First-principles data

| Formula | Symmetry | Case | Method | Remark | Result | experimental value |
|---|---|---|---|---|---|---|
| orthorhombic ordered Ge0.25Si0.75O2 | Immm | - | PBE | - | a 5.491 Å; lattice constant b 6.054 Å; unit cell dimension c 6.108 Å | - |
| LaLuO3 | Pnma | (001) surface, 5.8 Å film | PBE | - | surface energy per unit area 1.13 J/m2 | - |
| tetragonal gallium antimonide GaSb | I-4m2 | - | PET-MAD-S 1.6 (machine-learned potential) | - | volume 23.4 A^3/atom | - |
| rhombohedral potassium yttrium sulfide KYS2 | R-3m | (11-20)-oriented surface, 8.1 Å thick layer | r2SCAN+D3(BJ) | - | electron affinity 2.02 eV | - |
| LuScNi2Sb2 | R3m | (11-20) surface, 4.3 Å film | PBE | - | electron affinity 3.23 eV | - |
| InSb | - | (110) film, about 9 Å thick, with As for the outermost Sb | HSE06@PBE | - | ionization energy 5.01 eV | - |
| rhombohedral Sn2CGe | R3m | (11-20)-oriented surface, 7.8 Å thick layer | PBEsol | - | electron affinity 4.13 eV | - |
| monoclinic ordered Hf0.5Ti0.5O2 | C2/m | (001)-oriented surface, 12.9 Å thick layer | PBEsol | - | ionization energy 6.76 eV | - |
| zinc-blende GaN | F-43m | (110) surface, 9.7 Å film | LDA | - | calculated band gap Eg 1.42 eV | bulk GaN (zincblende, F-43m): band gap 3.3 eV (0 K) |
| cubic Li3SbTe4 | P-43m | neutral Te_Sb, 32 atoms/cell | PBEsol | - | net spin magnetization integrated over the cell 0.989 Bohr magnetons; largest on-site spin moment 0.088 Bohr magnetons | - |
| GeSb2Te4 | - | sheet | PBEsol | doubtful | ionization energy 5.18 eV | - |
| orthorhombic hafnium titanium nitride HfTiN | Cmmm | - | PBE | - | volume 14.0 A^3/atom | - |
| trigonal Ag-Cu-In compound Ag2CuIn | P3m1 | (11-20)-oriented surface, 6.0 Å thick layer | PBEsol | - | average nearest-neighbour interatomic distance 2.621 Å; film thickness (nucleus to nucleus) 5.182 Å; shortest interatomic distance 2.461 Å | - |
| Sr2SnBiP2 | P4mm | - | r2SCAN | - | elastic stiffness c44 16.03 GPa | - |
| half-Heusler MnCoSb | F-43m | (110) surface, 10.3 Å film | PBE | - | average nearest-neighbour interatomic distance 2.466 Å; film thickness (nucleus to nucleus) 8.584 Å; shortest interatomic distance 2.320 Å | - |
| orthorhombic ordered Sc0.5In0.5N | Pmmn | (010)-oriented surface, 6.9 Å thick layer | PBE | - | surface energy per unit area 0.88 J/m2 | - |
| diamond-cubic Ge | Fd-3m | P substituting for Ge, 1 in 32 | PBEsol | - | N(E) within ~0.4 eV of EF 0.136 states/eV per atom | - |
| orthorhombic MoReS2Te2 | Imm2 | (110)-oriented surface, 15.3 Å thick layer | PBE | - | workfunction 4.63 eV | - |
| rhombohedral lead cadmium telluride PbCdTe2 | R-3m | (11-20)-oriented surface, 6.7 Å thick layer | r2SCAN+rVV10 | - | surface energy per unit area 0.54 J/m2 | - |
| monoclinic gallium aluminum nitride GaAl5N6 | Cm | O_N (site 4 of 6), x_O = 8.33% | PBE | - | a 11.57 Å; lattice constant b 3.157 Å; unit cell dimension c 7.478 Å; mean dopant-site bond length (CN = 4) 1.978 Å; per-atom volume change ΔV/V0 1.642 % | - |
| tetragonal HfZrGeSiO8 | I-4 | - | PBEsol | - | electron effective mass m* 1.56 m_0 | - |
| Ga4P3N | P-43m | - | PBE | - | a 5.270 Å | - |
| L1₁-ordered PtCu | - | neutral Va_Cu, 32-atom simulation cell, Pt-rich chemical potentials | PBE | - | formation energy 0.79 eV | - |
| hexagonal MgB2 | - | neutral O_i, 24-atom simulation cell, B-rich chemical potentials | MACE-MPA-0 (machine-learned potential) | - | formation energy -2.39 eV | - |
| Ti2SnSiO8 | I-4m2 | - | PBE+U+D3(BJ)-ATM | - | orientationally averaged effective hole mass (harmonic average) 1.429 m_0 | - |
| rhombohedral ordered Hf0.75Ti0.25N | R-3m | S_N (next to 6 Hf), substituted fraction x = 1/16 | SCAN | - | N(E) within ~0.4 eV of EF 0.322 states/eV per atom | - |
| hexagonal GeO2 | P63/mmc | - | PBEsol | doubtful | volume 20.8 A^3/atom | GeO2 (P42/mnm): volume 9.22 Å³/atom (diffraction) |
| orthorhombic ordered Hf0.5Ti0.5N | Pmmn | (010)-oriented surface, 4.4 Å thick layer | rev-vdW-DF2 | - | N(E) within ~0.2 eV of EF 0.444 states/eV per atom | - |
| alpha-Si3N4 | P31c | - | PBE+D3 | doubtful: it includes the strain energy of another functional's geometry | enthalpy of formation -1.17 eV per atom | formation enthalpy -828.7 kJ/mol (powder, 298.15 K, fluorine combustion calorimetry) |
| tetragonal Sr4As2O | I4/mmm | La_Sr (10-fold site), substituted fraction x = 1/20 | PBEsol+D3(BJ) | doubtful: it includes the strain energy of another functional's geometry | ΔE_sub 0.93 eV | - |
| sphalerite-type CdSe | - | Ag_Cd, substituted fraction x = 1/16 | RPBE | doubtful | net spin magnetization integrated over the cell 0.000 Bohr magnetons; largest on-site spin moment 0.000 Bohr magnetons | - |
| monoclinic Co-Pt-Ni compound CoPtNi | P2/m | (001)-oriented surface, 19.2 Å thick layer | PET-OMat-S (machine-learned potential) | - | surface energy per unit area 1.42 J/m2 | - |